* tellurium dioxide in Fm-3m, cubic: r2SCAN+D4 calculated least direct gap 2.89 eV; vs expt.: TeO2 (alpha-TeO2 (paratellurite), P41212): smallest direct gap = 3.79 eV (powder, diffuse reflectance spectroscopy)
* Ba2RuPo6 in Fm-3m: r2SCAN+rVV10 density 8.92 g/cm³, cohesive energy 3.52 eV/atom, states at Fermi level 0.583 per eV per atom
* AgN2Cl2 in Pnma, orthorhombic: DFT-PBEsol volume 27.0 Å³ per atom
* Co5H in I4/m, tetragonal: DFT-r2SCAN volume 9.4 Å³ per atom
* Ba2AuN in P-3m1, trigonal: r2SCAN+rVV10 calculated band gap 0.53 eV
* ScWO4 in C2/m, monoclinic: r2SCANh calculated band gap 1.18 eV
* Na3ScO2(N3)2 in R-3m, rhombohedral: r2SCANh calculated least direct gap 5.06 eV, density 2.60 g/cm³, energy above competing phases 42 meV/atom
* CeTh7 in Fm-3m, cubic: DFT-r2SCAN largest atomic moment 0.68 μB, magnetisation 0.03 T, size of the spin polarisation at Fermi level 13 %, lead of parallel spins over the best other order 0.0 meV per magnetic atom
* copper iodate in P21, monoclinic: r2SCAN+D4 formation energy -0.43 eV per atom; vs expt.: Cu(IO3)2 (monoclinic): formation enthalpy = -411 kJ/mol
* Rb3Pd4F12 in P4/mmm: DFT-r2SCAN magnetic moment 0.00 μB per atom
* NiMn2PN4 in Cm, monoclinic: DFT-r2SCAN density 5.08 g/cm³, energy above competing phases 89 meV/atom, cohesive energy 4.63 eV/atom
* titanium diphosphide in Pnma, orthorhombic, compare: mixture: RPBE against the same mixture energy in RPBE above the mixture of its competing phases -4 meV per atom
* BaMnCuP2 in P4/nmm, tetragonal: DFT-r2SCAN volume 20.3 Å³ per atom
* In4SnTeBr4 in I4/m, tetragonal: HSEsol magnetic moment 0.00 μB per atom
* Co9NiH2 in P4/m, tetragonal: DFT-r2SCAN magnetic moment 1.39 μB per atom
* silicon dioxide in Ama2, orthorhombic: DFT-r2SCAN volume 15.1 Å³ per atom; vs expt.: SiO2 (P3221): volume = 12.56 Å³/atom (diffraction)